Simulation summary

monoclinic ordered SnS1.4Se0.6 (Cm, #8), nanosheet, 1 layer / PBE+D3(BJ) (remark: doubtful) / electron effective mass 0.36 m0
orthorhombic SiO2 (C222_1, #20) / LDA / mean atomic volume 14.5 Å³ per atom [experimental value: volume = 15.08 Å³/atom (diffraction)]
(11-20) hexagonal In2CaP2 surface (P6_3/mmc, #194), 8.0 Å film / PW91 / electron affinity χ 3.60 eV
monoclinic Mo2W2S7Se (Pm, #6), nanosheet, 1 layer / PBE0@PBE (remark: doubtful) / electron affinity χ 3.16 eV
(010) orthorhombic Ti3CN2 surface (Cmmm, #65), 12.7 Å film / r²SCAN / mean density of states in a window of roughly ±0.2 eV centred on EF 0.354 states/eV per atom
(110) orthorhombic AlCuTa2 surface (Pmmm, #47), 9.3 Å film / PBE / nearest-neighbor distance averaged over all atoms 2.725 Å / film thickness (nucleus to nucleus) 7.586 Å / minimum interatomic distance 2.671 Å
trigonal ordered Ti0.5Hf0.5Se2 (P-3m1, #164) / rev-vdW-DF2 / mean density of states in a window of roughly ±0.4 eV centred on EF 0.240 states/eV per atom
tetragonal AlSc3Y2La2O12 (P-4, #81) / PBE (remark: doubtful) / hole effective mass mh* harmonically averaged over directions 1.017 m0
InGaBi2 (P3m1), (11-20) surface, 4.7 Å film / PET-OMAD-S (machine-learned potential) / surface energy γ 0.29 J m-2
(010) orthorhombic ordered WGe0.5Si1.5 surface (Amm2, #38), 6.9 Å film / r²SCAN / surface energy γ 2.24 J m-2
(11-20) hexagonal NbP surface (P-6m2, #187), 6.7 Å film / PET-MAD-S 1.6 (machine-learned potential) / surface energy γ 2.47 J m-2
sinoite (Si2N2O), (010) face, 11.0 Å film / PBEsol / calculated minimum direct band gap 3.256 eV
LaLuO3 (P3m1) / MACE-MPA-0+D3(BJ) (machine-learned potential) (remark: without LO-TO splitting) / ω_max(Γ) 515 cm⁻¹
trigonal Ge3C (P3m1, #156) / PBE / lowest optical phonon frequency at Γ (imaginary shown as negative) 66.21 cm⁻¹
(010) orthorhombic Mo2C surface, 12.0 Å film / PBE (remark: doubtful: it includes the strain energy of another functional's geometry) / surface energy γ 3.13 J m-2
ReSTe (I-4m2) / PBEsol / calculated energy gap between occupied and unoccupied states 0.026 eV